Simulation summary

With PET-OMat-S (machine-learned potential), we obtain for NiPtGe2 (P2_1/m) (-1% biaxial strain in the (001) plane) a volume of 15.2 Å³/atom.

Calculations on AlGaNP (Pmm2) with PBE yield a volume of 15.7 Å³/atom.

With PBEsol, we obtain for Ba3BPO3 (P6_3/mmc) a volume of 21.6 Å³/atom. Measurements on Ba3BPO3 (P63/mmc) find a volume of 22.13 Å³/atom (diffraction).

Calculations on Hf3CN2 (P2/m) (+3% biaxial strain in the (100) plane) with PBEsol yield a volume of 12.1 Å³/atom.

Calculations on GaIn3As4 (Pmm2) (+2% biaxial strain in the (001) plane) with PBEsol yield a volume of 27.2 Å³/atom.

With BLYP, we obtain for willemite-II Si3N4 (+3% biaxial strain in the (111) plane) a volume of 10.6 Å³/atom. In the lab, unstrained Si3N4 (P63/m) shows a volume of 10.39 Å³/atom (150 K, diffraction).

Calculations on CoFe7 (C2/m) (+3% uniaxial strain along [001]) with EAM (force field) yield a volume of 11.8 Å³/atom.

Calculations on VTiSi4 (F222) (-1.2% biaxial strain in the (100) plane) with PET-OMat-S (machine-learned potential) yield a volume of 13.2 Å³/atom.